ordered ZnSn<sub>0.5</sub>Ge<sub>0.5</sub>Sb<sub>2</sub> (I-4)
functional: PBEsol
remark: without LO-TO splitting
highest zone-center phonon frequency: 213 cm-1

Ti2CN4 (P-3m1)
functional: PET-MAD-S 1.6 (machine-learned potential)
remark: without LO-TO splitting
highest zone-center phonon frequency: 2036 cm-1

ordered Ga<sub>0.75</sub>Al<sub>0.25</sub>As<sub>0.25</sub>Sb<sub>0.75</sub> (P3m1), -2% uniaxial strain parallel to [11-20]
functional: PET-OMAD-S (machine-learned potential)
remark: without LO-TO splitting
highest zone-center phonon frequency: 325 cm-1

Rb2ZnGeSe4 (I-42m)
functional: HSE06
remark: without LO-TO splitting
highest zone-center phonon frequency: 290 cm-1

AuAsO4 (C2/c)
functional: PBEsol
remark: doubtful: it relaxed to a cell whose proportions differ from the given one's by over 8%; without LO-TO splitting
highest zone-center phonon frequency: 832 cm-1

V2MoIr (Fm-3m)
functional: PBEsol
remark: without LO-TO splitting
highest zone-center phonon frequency: 227 cm-1

BaCu<sub>2</sub>GeS<sub>3</sub>Se (P1)
functional: r2SCAN+D3(BJ)
remark: without LO-TO splitting
highest zone-center phonon frequency: 391 cm-1

Sn<sub>2</sub>CuIn (P4/mmm)
functional: PET-OMat-S (machine-learned potential)
remark: without LO-TO splitting
highest zone-center phonon frequency: 123 cm-1

WAs<sub>2</sub> (P6<sub>4</sub>22), keeping the TaAs<sub>2</sub> lattice
functional: PET-OMat-S (machine-learned potential)
remark: without LO-TO splitting
highest zone-center phonon frequency: 203 cm-1

Cu<sub>2</sub>CaGeTe<sub>4</sub> (I-42m), -2.4% (100) biaxial strain, out-of-plane dimension fixed
functional: PET-OMat-S+D3(BJ) (machine-learned potential)
remark: without LO-TO splitting
highest zone-center phonon frequency: 248 cm-1

MgMn<sub>2</sub>Au<sub>3</sub> (P4/mmm)
functional: SevenNet-l3i5 (machine-learned potential)
remark: not the ground state; doubtful: it relaxed to a cell whose proportions differ from the given one's by over 8%; without LO-TO splitting
highest zone-center phonon frequency: 225 cm-1

inverse spinel Cd<sub>2</sub>SnO<sub>4</sub> (Imma)
functional: r2SCAN
remark: without LO-TO splitting
highest zone-center phonon frequency: 615 cm-1

ordered SnS<sub>0.25</sub>Se<sub>0.25</sub>Te<sub>0.5</sub> (R3m), +3.6% (11-20) biaxial strain, out-of-plane dimension fixed
functional: PET-OMat-S (machine-learned potential)
remark: doubtful: the cells may differ in a second way, such as a distortion that only some of them made, so their differences needn't come from the stated change; without LO-TO splitting
highest zone-center phonon frequency: 182 cm-1

SrPdP (I41md), -1% uniaxial strain along [100]
functional: HSE06
remark: without LO-TO splitting
highest zone-center phonon frequency: 301 cm-1

ordered In<sub>0.5</sub>Al<sub>0.5</sub>P<sub>0.5</sub>As<sub>0.5</sub> (Pmm2), +1.5% uniaxial strain parallel to [001]
functional: GFN1-xTB (tight binding)
remark: without LO-TO splitting
highest zone-center phonon frequency: 393 cm-1

Mg<sub>2</sub>ZrN<sub>2</sub> (P-3m1), -3% uniaxial strain parallel to [0001]
functional: PET-OMat-S (machine-learned potential)
remark: without LO-TO splitting
highest zone-center phonon frequency: 474 cm-1

Na<sub>6</sub>OSe<sub>2</sub> (P-3m1)
functional: SevenNet-l3i5+D3(BJ) (machine-learned potential)
remark: without LO-TO splitting
highest zone-center phonon frequency: 410 cm-1

Rb<sub>4</sub>Li<sub>2</sub>BiSb (Amm2), +1.5% uniaxial strain parallel to [001]
functional: PBEsol
remark: without LO-TO splitting
highest zone-center phonon frequency: 416 cm-1

LaSnN (P4/nmm)
functional: HISS+SOC
remark: without LO-TO splitting
highest zone-center phonon frequency: 518 cm-1

LiTl<sub>2</sub>AlF<sub>6</sub> (Fm-3m)
functional: HSE06
remark: without LO-TO splitting
highest zone-center phonon frequency: 524 cm-1

Ba<sub>2</sub>CuAuO<sub>4</sub> (P4/mmm), -1% (100) biaxial strain
functional: SevenNet-0 (machine-learned potential)
remark: without LO-TO splitting
highest zone-center phonon frequency: 544 cm-1

In<sub>5</sub>NP<sub>3</sub>As (Imm2)
functional: PBEsol
remark: without LO-TO splitting
highest zone-center phonon frequency: 389 cm-1

Ba<sub>2</sub>SrAs<sub>2</sub> (P-3m1)
functional: HSE06
remark: without LO-TO splitting
highest zone-center phonon frequency: 143 cm-1

La<sub>2</sub>Hf<sub>2</sub>O<sub>7</sub> (C2/m)
functional: PBEsol
remark: without LO-TO splitting
highest zone-center phonon frequency: 789 cm-1
observed: La2Hf2O7 (pyrochlore, Fd-3m): highest zone-centre phonon 755 cm⁻¹ (powder, highest Raman-active mode, F2g, Raman spectroscopy)

ZrCo<sub>2</sub>As<sub>2</sub> (I4/mmm), keeping the ZrCo<sub>2</sub>P<sub>2</sub> lattice
functional: HSE06
remark: without LO-TO splitting
highest zone-center phonon frequency: 417 cm-1

ordered In<sub>0.6</sub>Ga<sub>0.4</sub>As (R3m)
functional: PBEsol
remark: without LO-TO splitting
highest zone-center phonon frequency: 254 cm-1
observed: In0.6Ga0.4As (alloy, F-43m): highest zone-centre phonon 255 cm⁻¹ (far-infrared reflectivity)

Tl₂SeSO₅ (P1), fixed Cs₂SeSO₅ cell
functional: r2SCAN
remark: without LO-TO splitting
highest zone-center phonon frequency: 1081 cm-1

VWGe2Si2 (P4mm)
functional: PET-OMAD-S (machine-learned potential)
remark: without LO-TO splitting
highest zone-center phonon frequency: 387 cm-1

Zr<sub>2</sub>BiSb (R3m)
functional: PBEsol
remark: without LO-TO splitting
highest zone-center phonon frequency: 219 cm-1

HfV<sub>2</sub>PtS<sub>8</sub> (C2/m), keeping the HfSn<sub>2</sub>PtS<sub>8</sub> lattice
functional: r2SCAN
remark: without LO-TO splitting
highest zone-center phonon frequency: 332 cm-1

GaScIn2N4 (Cm), -1% biaxial strain in the (100) plane
functional: HSE06
remark: without LO-TO splitting
highest zone-center phonon frequency: 647 cm-1

CaGeC (P4/nmm)
functional: PBEsol
remark: without LO-TO splitting
highest zone-center phonon frequency: 767 cm-1